- tetragonal ordered Sc$_{0.75}$In$_{0.25}$N in P4/mmm: RPBE Voigt–Reuss–Hill shear modulus 120.9 GPa, VRH Young's modulus 293.1 GPa, C$_{11}$ 355.3 GPa, C$_{12}$ 47.58 GPa, C$_{13}$ 107.0 GPa
- Ga4TeSeS2 in P3m1: PET-OMAD-S+D3(BJ) (machine-learned potential) Voigt–Reuss–Hill shear modulus 21.62 GPa, VRH Young's modulus 54.51 GPa, C$_{11}$ 93.99 GPa, C$_{12}$ 28.38 GPa, C$_{13}$ 16.16 GPa, C$_{33}$ 51.02 GPa
- orthorhombic Ga$_{3}$AsSb$_{2}$ in Imm2: r²SCAN Voigt–Reuss–Hill shear modulus 37.65 GPa, VRH Young's modulus 93.26 GPa, Poisson's ratio (Hill) 0.238, H$_{V}$ (empirical estimate) 5.686 GPa, polycrystalline longitudinal elastic wave velocity v$_{l}$ 4.479 km/s
- trigonal Ga$_{3}$AlPSb$_{3}$ in P3m1: SevenNet-l3i5 (machine-learned potential) Voigt–Reuss–Hill shear modulus 20.49 GPa, VRH Young's modulus 53.25 GPa, C$_{11}$ 69.57 GPa, C$_{12}$ 29.63 GPa, C$_{13}$ 28.74 GPa, C$_{33}$ 86.03 GPa
- tetragonal Tl$_{2}$PBr in P4/mmm: SevenNet-0 (machine-learned potential) Voigt–Reuss–Hill shear modulus 7.50 GPa, VRH Young's modulus 21.25 GPa, C$_{11}$ 51.66 GPa, C$_{12}$ 27.97 GPa, C$_{13}$ 48.44 GPa, C$_{33}$ 77.95 GPa
- FePd2PtNi4 in P4mm: EAM (force field) Voigt–Reuss–Hill shear modulus 56.88 GPa, VRH Young's modulus 153.8 GPa, C$_{11}$ 226.1 GPa, C$_{12}$ 140.3 GPa, C$_{13}$ 158.3 GPa, C$_{33}$ 198.5 GPa
- w-BN: rev-vdW-DF2 Voigt–Reuss–Hill shear modulus 385.8 GPa, VRH Young's modulus 863.7 GPa, total energy with respect to the Fmm2 structure 11.63 meV atom⁻¹; vs experimental value: BN (cubic (c-BN), F-43m): shear modulus = 405 GPa; BN (hexagonal, P63/mmc): Young's modulus = 33.9 GPa (ceramic, 297 K, hot-pressed, 97% BN, perpendicular to molding pressure)
- hexagonal Ni$_{4}$In in P$\bar{6}$m2: PET-OMat-S (machine-learned potential) Voigt–Reuss–Hill shear modulus 37.42 GPa, VRH Young's modulus 103.3 GPa, C$_{11}$ 165.3 GPa, C$_{12}$ 122.3 GPa, C$_{13}$ 125.1 GPa, C$_{33}$ 249.9 GPa
- monoclinic Ru$_{2}$PtCoSi$_{4}$ in Pm: MACE-MPA-0 (machine-learned potential) Voigt–Reuss–Hill shear modulus 93.39 GPa, VRH Young's modulus 240.6 GPa
- tetragonal LaYAl$_{2}$O$_{6}$ in P4/mmm: SevenNet-0 (machine-learned potential) Voigt–Reuss–Hill shear modulus 108.0 GPa, VRH Young's modulus 273.2 GPa, C$_{11}$ 324.9 GPa, C$_{12}$ 130.3 GPa, C$_{13}$ 125.3 GPa, C$_{33}$ 328.8 GPa
- monoclinic InGa$_{5}$S$_{6}$ in Cm: PET-MAD-S 1.6+D3(BJ) (machine-learned potential) Voigt–Reuss–Hill shear modulus 21.12 GPa, VRH Young's modulus 53.34 GPa, Poisson's ratio (Hill) 0.263
- wurtzite BeSe: r²SCAN Voigt–Reuss–Hill shear modulus 55.60 GPa, VRH Young's modulus 135.4 GPa, C$_{11}$ 160.0 GPa, C$_{12}$ 46.97 GPa, C$_{13}$ 30.19 GPa
- Hf1 O6 Pb2 Ru1 in Fm$\bar{3}$m, No. 225: MACE-MPA-0 (machine-learned potential) Voigt–Reuss–Hill shear modulus 62.79 GPa, VRH Young's modulus 167.2 GPa, C$_{11}$ 277.6 GPa, C$_{12}$ 108.7 GPa, C$_{44}$ 51.42 GPa, Poisson's ratio (Hill) 0.331
- MgAl in P4/mmm: PET-MAD-S 1.6 (machine-learned potential) Voigt–Reuss–Hill shear modulus 36.39 GPa, VRH Young's modulus 89.66 GPa, C$_{11}$ 108.9 GPa, C$_{12}$ 26.72 GPa, C$_{13}$ 31.23 GPa, C$_{33}$ 105.3 GPa
- NbTaSi4 in Amm2: SevenNet-l3i5 (machine-learned potential) Voigt–Reuss–Hill shear modulus 50.85 GPa, VRH Young's modulus 138.9 GPa
- zinc-blende InSb in F$\bar{4}$3m: PBEsol Voigt–Reuss–Hill shear modulus 20.90 GPa, VRH Young's modulus 54.14 GPa, C$_{11}$ 62.58 GPa, C$_{12}$ 34.87 GPa, C$_{44}$ 27.53 GPa, Poisson's ratio (Hill) 0.295; vs experimental value: shear modulus = 24.2 GPa (zincblende, isotropic polycrystal average), Young's modulus = 61.9 GPa (zincblende, isotropic polycrystal average), C11 = 67.2 GPa (ZnS type, single crystal, adiabatic), C12 = 36.7 GPa (ZnS type, single crystal, adiabatic), C44 = 30.2 GPa (single crystal, 300 K), Poisson's ratio = 0.298 (isotropic average of measured elastic constants)
- tetragonal LiAgCl$_{2}$ in P4/mmm: MACE-MPA-0+D3(BJ) (machine-learned potential) Voigt–Reuss–Hill shear modulus 12.48 GPa, VRH Young's modulus 33.90 GPa, C$_{11}$ 55.60 GPa, C$_{12}$ 33.57 GPa, C$_{13}$ 29.90 GPa, C$_{33}$ 61.80 GPa
- Fe3Pd5 in Pmm2: MACE-MPA-0 (machine-learned potential) Voigt–Reuss–Hill shear modulus 54.93 GPa, VRH Young's modulus 148.2 GPa
- ScNbSn4 in I422: MACE-MPA-0 (machine-learned potential) Voigt–Reuss–Hill shear modulus 27.79 GPa, VRH Young's modulus 72.37 GPa, C$_{11}$ 106.5 GPa, C$_{12}$ 56.59 GPa, C$_{13}$ 37.72 GPa, C$_{33}$ 82.37 GPa
- tetragonal BaZnSbF in P4/nmm: PET-MAD-S 1.6+D3(BJ) (machine-learned potential) Voigt–Reuss–Hill shear modulus 25.90 GPa, VRH Young's modulus 65.61 GPa, C$_{11}$ 99.91 GPa, C$_{12}$ 17.43 GPa, C$_{13}$ 34.93 GPa, C$_{33}$ 55.34 GPa
- monoclinic Ta$_{2}$NbC$_{3}$ in C2/m: SevenNet-l3i5 (machine-learned potential) Voigt–Reuss–Hill shear modulus 159.2 GPa, VRH Young's modulus 408.7 GPa
- Sn3Si in P-4m2: SevenNet-0 (machine-learned potential) Voigt–Reuss–Hill shear modulus 14.58 GPa, VRH Young's modulus 39.73 GPa, C$_{11}$ 65.72 GPa, C$_{12}$ 36.38 GPa, C$_{13}$ 40.37 GPa, C$_{33}$ 68.00 GPa
- tetragonal Cu$_{9}$InSnSb in P4mm: MACE-MPA-0 (machine-learned potential) Voigt–Reuss–Hill shear modulus 32.00 GPa, VRH Young's modulus 87.26 GPa, C$_{11}$ 145.0 GPa, C$_{12}$ 87.86 GPa, C$_{13}$ 87.38 GPa, C$_{33}$ 142.6 GPa
- R8 Si: MACE-MPA-0 (machine-learned potential) (remark: doubtful: this method may have relaxed the cell to another structure than the given one) Voigt–Reuss–Hill shear modulus 49.96 GPa, VRH Young's modulus 120.0 GPa, energy relative to the lonsdaleite phase 142.5 meV atom⁻¹, Poisson's ratio (Hill) 0.201, H$_{V}$ (empirical estimate) 7.544 GPa, polycrystalline longitudinal elastic wave velocity v$_{l}$ 7.257 km/s; vs experimental value: Si (Fd-3m): shear modulus = 68.1 GPa (treated as isotropic solid); Si (cubic, Fd-3m): Knoop hardness = 1150 kgf/mm² (298 K); Si (diamond structure, Fd-3m): longitudinal speed of sound = 8433 m/s; Si (phase not stated): Young's modulus = 165 GPa (melt-infiltrated phase in SiC/SiC composite matrix, nanoindentation), Poisson's ratio = 0.22 (isotropic average)